Relaxed structures from a DFT study of Au on C's site in SiC (F-43m)

They can include metastable forms, forms that only their symmetry keeps from distorting, and reference structures, such as a clean host or a free molecule. Many lattices were held, and may come from another functional.

A supercell with the defect (1 Au, 31 C and 32 Si atoms, charge +2, net moment 1 μB), relaxed in r2SCAN:
64
Lattice="0 8.7081 0 -8.7081 0 0 0 0 8.7081" pbc="T T T"
Au -7.621 1.092 1.09
C -3.266 1.092 1.089
C -5.405 3.307 1.1
C -1.126 3.307 1.079
C -7.62 5.446 1.089
C -3.266 5.446 1.089
C -5.405 7.586 1.079
C -1.126 7.586 1.1
Si -2.195 0.002 2.18
Si -4.336 2.182 2.18
Si -6.529 4.375 2.18
Si -2.205 4.386 2.192
Si -4.326 6.507 2.192
Si -0.002 6.517 2.18
Si -0.23 2.411 2.408
Si -6.301 8.482 2.407
C -5.405 1.103 3.304
C -1.126 1.081 3.304
C -7.609 3.307 3.304
C -3.268 3.273 3.27
C -5.439 5.444 3.27
C -1.092 5.449 3.27
C -7.63 7.586 3.304
C -3.263 7.62 3.27
Si -0.002 0.002 4.373
Si -6.529 2.182 4.373
Si -2.205 2.195 4.383
Si -4.352 4.36 4.357
Si -0.015 4.386 4.383
Si -6.517 6.507 4.383
Si -2.179 6.533 4.357
Si -4.326 8.697 4.383
C -7.62 1.092 5.443
C -3.266 1.092 5.444
C -5.439 3.273 5.441
C -1.092 3.273 5.446
C -7.62 5.446 5.443
C -3.266 5.446 5.443
C -5.439 7.62 5.446
C -1.092 7.62 5.441
Si -6.529 0.002 6.514
Si -4.326 2.195 6.504
Si -0.002 2.182 6.514
Si -6.517 4.386 6.504
Si -2.179 4.36 6.53
Si -4.352 6.533 6.53
Si -0.015 6.507 6.504
Si -2.205 8.697 6.504
C -5.405 1.082 7.583
C -1.126 1.103 7.583
C -7.63 3.307 7.583
C -3.263 3.273 7.617
C -5.439 5.449 7.617
C -1.092 5.444 7.617
C -7.609 7.586 7.583
C -3.268 7.62 7.617
Si -6.302 2.41 8.48
Si -0.23 8.482 8.479
Si -4.337 0.002 8.707
Si -2.195 2.182 8.707
Si -4.326 4.386 8.694
Si -0.002 4.375 8.707
Si -6.529 6.517 8.707
Si -2.205 6.507 8.694

A supercell with the defect (1 Au, 107 C and 108 Si atoms, charge +2, net moment 1 μB), relaxed in r2SCAN:
216
Lattice="0 13.0622 0 -13.0622 0 0 0 0 13.0622" pbc="T T T"
Si -2.208 2.175 0.003
Si -0.006 8.698 -0.001
Si -10.888 10.855 0.003
Si -4.365 13.056 -0.001
Au -11.846 1.217 0.961
C -7.618 1.088 1.089
C -3.274 1.085 1.093
C -9.734 3.329 1.117
C -5.443 3.266 1.091
C -1.118 3.286 1.087
C -11.974 5.444 1.089
C -7.595 5.467 1.093
C -3.278 5.452 1.086
C -9.796 7.619 1.091
C -5.441 7.622 1.09
C -1.093 7.617 1.091
C -11.978 9.789 1.093
C -7.611 9.785 1.086
C -3.283 9.779 1.096
C -9.777 11.945 1.087
C -1.134 11.928 1.104
C -5.445 11.969 1.091
Si -8.682 2.18 2.181
Si -4.365 2.178 2.183
Si -10.883 4.381 2.181
Si -6.526 4.36 2.18
Si -2.216 4.389 2.195
Si -8.702 6.537 2.18
Si -4.363 6.537 2.183
Si -0.005 6.536 2.182
Si -10.884 8.698 2.183
Si -6.525 8.7 2.183
Si -2.185 8.699 2.183
Si -8.674 10.846 2.195
Si -4.364 10.877 2.183
Si -0.008 10.851 2.185
Si -6.526 13.058 2.182
Si -2.211 13.054 2.185
Si -0.205 2.34 2.382
Si -10.722 12.857 2.382
C -9.777 1.091 3.295
C -5.445 1.086 3.27
C -1.135 1.073 3.312
C -11.972 3.286 3.295
C -7.616 3.267 3.271
C -3.275 3.267 3.274
C -9.796 5.446 3.271
C -5.444 5.444 3.27
C -1.095 5.447 3.272
C -11.977 7.617 3.27
C -7.618 7.619 3.27
C -3.271 7.617 3.271
C -9.796 9.788 3.274
C -5.445 9.792 3.271
C -1.096 9.788 3.273
C -11.99 11.928 3.312
C -7.615 11.967 3.272
C -3.274 11.966 3.273
Si -10.888 2.175 4.385
Si -6.526 2.18 4.36
Si -2.223 2.184 4.4
Si -8.706 4.356 4.358
Si -4.364 4.361 4.364
Si -0.018 4.389 4.393
Si -10.883 6.536 4.36
Si -6.531 6.531 4.359
Si -2.187 6.537 4.364
Si -8.702 8.699 4.364
Si -4.358 8.705 4.361
Si -0.006 8.699 4.362
Si -10.878 10.84 4.4
Si -6.526 10.875 4.364
Si -2.185 10.878 4.362
Si -8.674 13.045 4.393
Si -4.364 13.057 4.362
Si -0.008 13.054 4.388
C -9.797 3.266 5.446
C -5.444 3.266 5.447
C -7.62 5.442 5.444
C -3.27 5.443 5.447
C -9.796 7.619 5.447
C -5.445 7.618 5.446
C -1.094 7.617 5.448
C -7.62 9.793 5.447
C -3.27 9.793 5.447
C -5.445 11.969 5.448
C -11.978 1.085 5.451
C -7.611 1.091 5.455
C -3.283 1.081 5.46
C -1.097 3.267 5.452
C -11.972 5.452 5.455
C -11.981 9.779 5.46
C -9.796 11.966 5.452
C -1.096 11.966 5.451
Si -8.705 2.179 6.538
Si -4.363 2.179 6.54
Si -0.006 2.178 6.542
Si -10.883 4.357 6.538
Si -6.53 4.358 6.532
Si -2.187 4.361 6.541
Si -8.705 6.532 6.532
Si -4.358 6.532 6.535
Si -0.006 6.537 6.54
Si -10.883 8.7 6.54
Si -6.53 8.705 6.535
Si -2.184 8.705 6.535
Si -8.702 10.876 6.541
Si -4.358 10.879 6.535
Si -0.006 10.877 6.541
Si -10.884 13.056 6.542
Si -6.525 13.056 6.54
Si -2.185 13.057 6.541
C -9.796 1.086 7.62
C -5.441 1.088 7.618
C -1.093 1.086 7.622
C -11.977 3.266 7.62
C -7.616 3.267 7.617
C -3.27 3.266 7.621
C -9.795 5.447 7.617
C -5.443 5.443 7.62
C -1.093 5.444 7.621
C -11.975 7.622 7.618
C -7.62 7.619 7.62
C -3.269 7.618 7.622
C -9.796 9.793 7.621
C -5.445 9.794 7.622
C -1.094 9.792 7.622
C -11.977 11.969 7.622
C -7.618 11.969 7.621
C -3.271 11.969 7.622
Si -10.882 2.18 8.699
Si -6.519 2.18 8.696
Si -2.183 2.18 8.703
Si -8.699 4.364 8.696
Si -4.355 4.358 8.707
Si -0.003 4.36 8.703
Si -10.882 6.544 8.696
Si -6.529 6.534 8.706
Si -2.182 6.531 8.708
Si -8.705 8.708 8.707
Si -4.358 8.705 8.707
Si -0.006 8.7 8.702
Si -10.883 10.879 8.703
Si -6.531 10.88 8.708
Si -2.187 10.875 8.703
Si -8.702 13.059 8.703
Si -4.363 13.056 8.702
Si -0.005 13.058 8.703
C -11.974 1.088 9.795
C -7.595 1.084 9.772
C -3.278 1.091 9.788
C -9.791 3.272 9.779
C -5.44 3.267 9.793
C -1.094 3.267 9.793
C -7.617 5.446 9.794
C -3.267 5.442 9.797
C -11.978 5.467 9.772
C -9.795 7.622 9.793
C -5.443 7.619 9.797
C -1.093 7.619 9.795
C -11.972 9.785 9.788
C -7.62 9.796 9.797
C -3.27 9.793 9.797
C -9.796 11.969 9.793
C -5.444 11.969 9.795
C -1.095 11.967 9.792
Si -8.656 2.193 10.833
Si -10.87 4.407 10.833
Si -4.361 2.179 10.882
Si -0.004 2.18 10.859
Si -6.519 4.364 10.876
Si -2.181 4.356 10.883
Si -8.699 6.544 10.876
Si -4.355 6.532 10.882
Si -0.003 6.537 10.879
Si -10.883 8.701 10.882
Si -6.53 8.708 10.882
Si -2.187 8.699 10.879
Si -0.018 10.846 10.851
Si -8.706 10.882 10.883
Si -4.364 10.876 10.879
Si -2.216 13.045 10.851
Si -10.883 13.058 10.859
Si -6.526 13.059 10.879
C -9.734 1.06 11.911
C -12.003 3.329 11.911
C -5.443 1.086 11.973
C -1.117 1.091 11.954
C -7.602 3.272 11.968
C -3.269 3.266 11.974
C -5.44 5.447 11.972
C -1.094 5.446 11.973
C -9.791 5.46 11.968
C -11.977 7.619 11.973
C -7.616 7.622 11.972
C -3.27 7.619 11.973
C -9.797 9.793 11.974
C -5.444 9.793 11.973
C -1.097 9.788 11.973
C -11.972 11.945 11.954
C -7.616 11.969 11.973
C -3.275 11.966 11.973
Si -10.513 2.549 12.69
Si -0.205 12.857 12.899
Si -8.656 4.407 13.047
Si -6.522 2.18 13.059
Si -4.361 4.357 13.06
Si -0.004 4.381 13.06
Si -10.882 6.541 13.059
Si -6.519 6.544 13.059
Si -2.183 6.536 13.06
Si -8.705 8.701 13.06
Si -4.363 8.7 13.06
Si -2.223 10.84 13.055
Si -6.526 10.879 13.06
Si -8.682 13.058 13.06

A supercell with the defect (1 Au, 31 C and 32 Si atoms, charge +2, net moment 1 μB), relaxed in HSE06 with r2SCAN's correction to the forces for the k-mesh:
64
Lattice="0 8.6873 0 -8.6873 0 0 0 0 8.6873" pbc="T T T"
Au -7.607 1.081 1.092
C -3.259 1.085 1.087
C -5.394 3.294 1.097
C -1.124 3.294 1.076
C -7.603 5.429 1.087
C -3.26 5.429 1.088
C -5.394 7.564 1.076
C -1.125 7.563 1.098
Si -2.189 0 2.173
Si -4.326 2.175 2.173
Si -6.513 4.362 2.173
Si -2.2 4.373 2.185
Si -4.315 6.489 2.185
Si -0.001 6.5 2.173
Si -0.235 2.41 2.407
Si -6.279 8.453 2.407
C -5.395 1.097 3.296
C -1.125 1.074 3.297
C -7.591 3.294 3.296
C -3.262 3.261 3.263
C -5.428 5.427 3.263
C -1.091 5.431 3.263
C -7.614 7.563 3.297
C -3.257 7.598 3.263
Si -4.341 4.347 4.345
Si -2.174 6.515 4.345
Si -0.001 0 4.36
Si -6.514 2.175 4.36
Si -2.201 2.187 4.372
Si -0.014 4.373 4.372
Si -6.501 6.488 4.372
Si -4.315 8.675 4.372
C -7.603 1.085 5.431
C -3.26 1.085 5.431
C -5.428 3.261 5.429
C -1.091 3.261 5.433
C -7.603 5.429 5.431
C -3.259 5.429 5.431
C -5.428 7.598 5.433
C -1.091 7.598 5.429
Si -6.514 0 6.498
Si -4.315 2.187 6.487
Si -0.001 2.175 6.498
Si -2.174 4.347 6.513
Si -6.501 4.373 6.487
Si -4.341 6.515 6.513
Si -0.014 6.489 6.487
Si -2.2 8.675 6.487
C -5.394 1.075 7.566
C -1.124 1.097 7.566
C -7.613 3.295 7.566
C -3.257 3.261 7.599
C -5.428 5.431 7.599
C -1.091 5.427 7.6
C -7.591 7.564 7.566
C -3.262 7.598 7.6
Si -6.287 2.402 8.458
Si -0.235 8.453 8.451
Si -4.326 0 8.685
Si -2.189 2.175 8.685
Si -4.315 4.373 8.673
Si -0.001 4.362 8.685
Si -6.514 6.5 8.685
Si -2.201 6.488 8.673

A supercell with the defect (1 Au, 31 C and 32 Si atoms, charge +2, net moment 1 μB), relaxed in PBEsol with r2SCAN's correction to the forces for the k-mesh:
64
Lattice="0 8.7165 0 -8.7165 0 0 0 0 8.7165" pbc="T T T"
Au -7.674 1.044 1.137
C -3.268 1.091 1.089
C -5.424 3.294 1.103
C -1.134 3.314 1.072
C -7.627 5.449 1.089
C -3.272 5.445 1.088
C -5.403 7.584 1.072
C -1.121 7.596 1.1
Si -2.192 0.002 2.178
Si -4.338 2.184 2.181
Si -6.533 4.379 2.181
Si -2.208 4.391 2.195
Si -8.716 6.525 2.178
Si -4.326 6.51 2.195
Si -0.244 2.452 2.423
Si -6.266 8.474 2.423
C -5.403 1.108 3.312
C -1.122 1.08 3.301
C -7.609 3.314 3.313
C -3.272 3.274 3.273
C -5.443 5.445 3.273
C -1.092 5.453 3.271
C -7.638 7.596 3.301
C -3.264 7.626 3.271
Si -8.716 0.002 4.371
Si -6.533 2.185 4.375
Si -2.205 2.199 4.384
Si -4.356 4.362 4.361
Si -0.016 4.392 4.387
Si -6.518 6.513 4.384
Si -2.178 6.539 4.357
Si -4.326 8.702 4.387
C -7.627 1.091 5.447
C -5.446 3.272 5.45
C -3.269 5.449 5.448
C -1.092 7.625 5.443
C -3.272 1.092 5.452
C -1.094 3.274 5.451
C -7.626 5.445 5.452
C -5.443 7.624 5.451
Si -6.533 -0.001 6.517
Si -4.336 2.197 6.515
Si -0.002 2.184 6.517
Si -6.521 4.381 6.515
Si -2.182 4.362 6.535
Si -4.356 6.536 6.535
Si -0.016 6.51 6.505
Si -2.208 8.702 6.505
C -5.424 1.077 7.603
C -1.133 1.108 7.582
C -7.641 3.294 7.603
C -3.271 3.272 7.625
C -5.446 5.447 7.625
C -1.094 5.445 7.622
C -7.609 7.584 7.582
C -3.272 7.624 7.622
Si -0.243 8.474 8.445
Si -6.342 2.376 8.521
Si -4.338 -0.001 8.712
Si -2.196 2.185 8.712
Si -4.336 4.381 8.7
Si -0.002 4.38 8.712
Si -6.533 6.522 8.712
Si -2.205 6.513 8.697
